monoclinic CrCdF5 [C2/c] by DFT (r2SCAN) -> net spin moment 0.00 μB per atom
wurtzite CdS [P63mc], +1% uniaxial strain along [11-20] by PBE+D3(BJ) -> average volume per atom 25.3 Å^3/atom [expt.: unstrained CdS (P63mc): volume = 25.12 Å³/atom (diffraction)]
TiMoN2 [P-3m1], P-3m1 order with 62% unlike pairs by PW91 (remark: doubtful: it includes the strain energy of another functional's geometry) -> ΔE relative to the Cc configuration -2.161 meV per atom
hexagonal Sc5Si3 [P6_3/mcm] by DFT (PBE) -> formation energy -0.77 eV per atom [expt.: formation enthalpy = -719.1 kJ/mol, or -0.9316 eV/atom (solute-solvent drop calorimetry at 1473 K)]
tetragonal In3Mg2As3 [P4mm] by PET-OMat-S (machine-learned potential) (remark: doubtful: it relaxed to a cell whose proportions differ from the given one's by over 8%) -> average volume per atom 22.4 Å^3/atom
HfZr2O6 [Immm] by DFT (PBE) -> calculated direct gap E_g,dir 3.581 eV
cubic CoTi [Pm-3m] by DFT (PBE) (remark: not the ground state) -> bulk modulus B 165 GPa [expt.: bulk modulus = 154 GPa]
ScGe2SbTe5 [P3m1] by DFT-LDA -> average volume per atom 27.8 Å^3/atom
monoclinic CaV2O6 (calcium metavanadate) [C2/m], at 3 GPa by DFT (PBE) -> calculated direct gap E_g,dir 2.717 eV
orthorhombic ZnPb2Se2Te [Immm] by DFT (r2SCAN) -> calculated electronic band gap 0.00 eV
orthorhombic AgCa [Cmcm] by DFT (PBEsol) -> DOS within ~0.2 eV of E_F 0.564 states/eV per atom, mean Fermi speed 5.754 10⁵ m/s
orthorhombic HfSi (hafnium monosilicide) [Cmmm], on the lattice of TiSi by optB88-vdW -> mean Fermi speed 6.458 10⁵ m/s